DFT results

Formula  Symmetry  System  Theory  Cell volume per atom [Å³/atom]  experiment
orthorhombic potassium metaniobate  -  P = 7.5 GPa  PET-OMAD-S+D3(BJ) (machine-learned potential)  12  KNbO3 (Amm2) at ambient pressure: volume 12.94 Å³/atom (diffraction)
Hf5ZrS3  R3  -  MACE-MPA-0 (machine-learned potential)  19  -
C13H10N4Te5  No. 5  -1.5% (010) biaxial strain  rVV10  15  -
L12 titanium trialuminide  -  -0.75% (001) biaxial strain  DFT-PBEsol  15  -
BeHg4Se5  No. 82  -  DFT-r2SCAN  27  -
normal spinel magnesium aluminium oxide  -  ε_[111] = -0.75%, uniaxial  DFT-PBEsol  9  unstrained MgAl2O4 (Fd-3m): volume 9.87 Å³/atom (diffraction)
LiNbRuPb  F-43m  -  PET-OMat-S+D3(BJ) (machine-learned potential)  16  -
scandium(III) oxide  No. 61  -  DFT-r2SCAN  11  Sc2O3 (Ia-3): volume 11.96 Å³/atom (diffraction)
LaAuGa6  P4/mmm  +1.5% biaxial strain in the (001) plane  DFT-r2SCAN  20  -
TaZnAl2  No. 119  -  DFT-HSE06  16  -
FeCo3  No. 59  P = 2.5 GPa  DFT-PBEsol  10  -
alpha-stannous sulfide  -  +0.8% (001) biaxial strain  DFT-r2SCAN  26  unstrained SnS (Pnma): volume 24.54 Å³/atom (diffraction)
Ti2Si2CrC5  P3m1  -  DFT-PBEsol  11  -
dirubidium uranium hexafluoride  No. 189  -  DFT-r2SCAN  17  Rb2UF6 (Cmcm): volume 17.70 Å³/atom (diffraction)
Pb2ZnSnTe4  No. 123  P = 0.5 GPa  PET-MAD-S 1.6 (machine-learned potential)  32  -
InGa3Al3As7  No. 160  -  DFT (LDA)  23  -
MgCo2AsP  No. 42  I4mm atomic arrangement  DFT-PBEsol  14  -
TiZr3S4Se4  P3m1  +0.5% uniaxial strain along [1-100]  HSE06+D3  24  -
Ba5V5O14  P-3m1  at 4 GPa  PET-OMat-S (machine-learned potential)  15  -
xenon  No. 225  starting from cubic close packing  HSE06+D3  72  -
Cs2Ru4As3P  No. 38  -  DFT-HSE06  24  -
InAlSe3  No. 36  +1.5% (010) biaxial strain  HSE06+D3  26  -
HfZrCo4  F-43m  -  DFT-PBEsol  13  -
TiTa4Re5  P4/mmm  -  DFT-r2SCAN  16  -